NaInTe2 (Ibam)
functional: r2SCAN+rVV10
formation energy per atom: -0.73 eV per atom

Y₃FeO₆ (R3̄)
functional: r2SCAN+U
density: 5.09 g/cm3

Ga₂GeS (I4̄2d)
functional: HSE
calculated band-gap energy: 1.47 eV

stannite Cu₂FeSnTe₄
functional: r²SCAN
incompressibility: 51 GPa

Pb3O4 (Pbam)
functional: r²SCAN
atomic volume: 17.0 A^3/atom
experimental value: Pb3O4 (P42/mbc): volume 18.20 Å³/atom (293 K, diffraction)

Ca₃LaIn₄ (R3̄m)
functional: r²SCAN
atomic volume: 29.1 A^3/atom

zircon-type terbium orthovanadate, temperature: 300
functional: HSE
κ_L along c at room temperature (HSE06, phonon BTE): 9.26 W/m·K

ScTa₄C₅ (I4/m)
functional: r²SCAN
formation energy per atom: -0.79 eV per atom

NaLuO₂ (R3̄m)
functional: HSE
κ_L along a at room temperature (HSE06, BTE): 12.72 W/m·K
lattice thermal conductivity κ_b at room temperature from HSE06 BTE calculations: 12.72 W/m·K
κ_L along c at room temperature (HSE06, phonon BTE): 4.36 W/m·K
MFP below which phonons contribute 50% of κ_lat at room temperature (HSE06, BTE): 32.4 nm
direction-averaged LTC in the isotopically pure limit at room temperature (phonon BTE at the HSE06 level): 9.93 W/m·K
four-phonon scattering fraction for heat-carrying phonons at room temperature (BTE, HSE06): 8.6 %

Hf₂Ta₂C₃(101) slab (C2/m)
functional: r²SCAN
surface energy per unit area: 2.33 J/m²

dilead trioxide (P2₁/c)
functional: r²SCAN
atomic volume: 15.6 A^3/atom
experimental value: volume 15.28 Å³/atom (diffraction)

BaTa4O6 (P4/mmm), temperature: 300, mass of: O, mass: 32.0
functional: Boltzmann equation in the hybrid HSE06, with O's mass set to 32
remark: without scattering by electrons; metallic, and in good metals electrons carry most of the heat; the lattice part leaves out scattering by electrons, so may be too high
average lattice thermal conductivity at room temperature from the Boltzmann transport equation (HSE06, mass of one element changed): 10.23 W/m·K
phonon thermal conductivity κ_ph in the best heat-conducting direction at room temperature from HSE06 Boltzmann transport, with the mass of one atomic species altered: 12.37 W/m·K
lattice thermal conductivity along the least conductive direction at room temperature (BTE, HSE06, atomic mass of one element changed): 5.94 W/m·K
κ_L,max/κ_L,min at room temperature (HSE06 phonon BTE, mass of one element altered): 2.08
HSE06-BTE mean phonon thermal conductivity κ_ph at room temperature with no isotope disorder and the mass of one element substituted: 10.31 W/m·K
a-axis phonon thermal conductivity κ_ph at room temperature from HSE06 Boltzmann transport with one element's mass artificially changed: 12.37 W/m·K

Al₂MoO₆ (P4₂/mnm)
functional: r²SCAN
r2SCAN-BTE phonon thermal conductivity at room temperature, maximised over all directions: 11.97 W/m·K

Hg₂In₅Te₂(100) slab (Cmce)
functional: r2SCAN+rVV10
work function: 4.62 eV

Y8ThN6 (R-3)
functional: phonons alone in r2SCAN, at 300 K
electronic mean free path ℓ at room temperature calculated with r²SCAN: 7.5 nm

YInN₂ (Pna2₁)
functional: r2SCAN with independent particles and HSE06's gap
polarization anisotropy of the absorption onset: 0.50 eV
high-frequency dielectric constant ε_∞ in the independent-particle approximation: 5.74
theoretical maximum solar cell efficiency for a film 500 nm thick: 7.1 %
α at λ = 589 nm: 0.00 per μm

Pr₃Sn₅ (Cmcm)
functional: r²SCAN
atomic volume: 28.4 A^3/atom

Y₃InS₆(100) slab (Pnnm)
functional: r²SCAN
surface energy per unit area: 0.52 J/m²

Nb3Mo13 (R-3m)
functional: r²SCAN
density: 9.89 g/cm3
decomposition energy (negative if stable): 7 meV atom⁻¹
cohesive energy: 5.83 eV per atom
DOS at the Fermi level: 0.51 per eV per atom

Ag₃PbF₆(011̄8) slab (R3̄)
functional: r²SCAN
work function: 5.81 eV

BaSb2O(BO3)2 (Pnma)
functional: r²SCAN
electronic dielectric constant: 3.42
frequency of the softest optical mode at the Brillouin-zone center: 24 cm⁻¹
highest optical phonon frequency for q → 0 including the nonanalytic term: 1472 cm⁻¹

Hf₃BN₂ (Cmcm)
functional: GGA-PBEsol
magnetization M: 0.00 Bohr magnetons per atom

Ti₆CrCo₅ (Cmmm)
functional: r²SCAN
magnetization M: 0.25 Bohr magnetons per atom

Fe8Zn (I4/mmm)
functional: r²SCAN
magnetization M: 2.34 Bohr magnetons per atom